First-principles data

formula & space group & system & method & mean atomic volume [Å3/atom] & expt. \\
\hline
Ga$_2$O$_3$ & R3m, No. 160 & - & BEEF-vdW & 11 & Ga2O3 (C2/m): volume = 10.44 Å³/atom (273 K, diffraction) \\
kesterite ZnCu$_2$GeTe$_4$ & - & +1% equibiaxial strain in (110) & r2SCAN & 28 & - \\
K$_2$PCl$_5$ & I4mm, No. 107 & - & PBEsol & 27 & - \\
hexagonal delafossite CuScO$_2$ & - & uniaxial strain ∥ [1$\bar{1}$00]: -3% & r2SCAN & 12 & unstrained CuScO2 (P63/mmc): volume = 12.79 Å³/atom (300 K, diffraction) \\